Calculated properties

We ran a learned potential, on slabs that it relaxed and DFT didn't on Ca3Bi2Sb (P63/mcm) (face: (0 0 1)) and found that its weighted surface energy ⟨γ⟩ from the Wulff construction (slabs optimised with an ML potential, not with DFT) is 0.62 J m⁻², its Wulff area fraction of the main facet family from slabs relaxed with a machine-learning potential but not with DFT is 57 %, its Wulff shape flatness (MLIP-relaxed slabs, no DFT relaxation) is 1.09, its Wulff shape elongation (MLIP-relaxed slabs, no DFT relaxation) is 1, its ECS sphericity from MLFF-relaxed slabs without DFT relaxation is 0.94 and its proportion of the equilibrium habit covered by {001} faces, based on MLP-relaxed slabs without DFT re-relaxation is 0.00 %. We ran DFT (r2SCAN) on Ce4Sb3 (I-43d) and found that its bulk elastic modulus is 56 GPa. When CaB2C6 (Fmm2) is calculated with r2SCAN+rVV10, the modulus of rigidity is 89 GPa and the Young modulus is 221 GPa. We ran DFT (r2SCAN) on Tc2Co3Al (Cmmm) (no spin) and found that its density ρ is 9.22 g/cm³, its E_coh per atom is 5.02 eV/atom and its density of states at the Fermi level is 0.893 per eV per atom. When the Ga3O3N (001) surface (Imm2) is calculated with DFT (r2SCAN) (remark: may be polar), the specific surface energy is 1.74 J m⁻². We ran r2SCAN+rVV10 on BiRhTe (P213) and found that its V/N is 23.3 Å3/atom. When FeRhAs4 (P2/m) is calculated with DFT (r2SCAN), the heat of formation is -0.33 eV/atom. We ran r2SCAN+rVV10 on the (03-1) surface of In5SnSb3Te (P1) and found that its specific surface energy is 0.53 J m⁻². We ran hybrid DFT (HSE06) on Ag2InGaTe4 (I-4) and found that its computed E_gap is 1.12 eV. In experiments on AgGa0.5In0.5Te2 (alloy, I-42d), the band gap is 1.16 eV (film, 295 K, optical absorption edge). We ran r2SCAN+rVV10 on the Mg3In (10-10) surface (P63/mmc) and found that its work function is 3.95 eV. We ran DD-r2SCANH with spin-orbit coupling on Rb2Pb2Ge2O7 (P-3m1) and found that its computed E_gap is 5.33 eV. When Mo2Te3Se (P3m1) is calculated with HSE06+D3, the computed Eg (direct) is 1.40 eV, the computed SOC-corrected band gap is 0.76 eV, the density ρ is 8.29 g/cm³ and the formation energy ΔEcp relative to the most competing phases is 19 meV/atom. We ran DFT (r2SCAN) on Ti6Al7 (R-3m) and found that its V/N is 16.1 Å3/atom. When the ZnAlPS (01-18) surface (R3m) is calculated with DFT (r2SCAN), the specific surface energy is 0.82 J m⁻². We ran DFT (r2SCAN) on Sr2AuN (Cmcm) and found that its heat of formation is -0.75 eV/atom. We ran DFT (r2SCAN) on Sc5Zr5Ga6 (Amm2) and found that its elongation ratio of the Wulff shape is 1, its flatness of the Wulff polyhedron is 1.18, its mean specific surface energy of the Wulff polyhedron is 1.66 J m⁻², its 5 nm particle formation energy is -0.319 eV/atom and its sphericity of the equilibrium crystal shape is 0.97.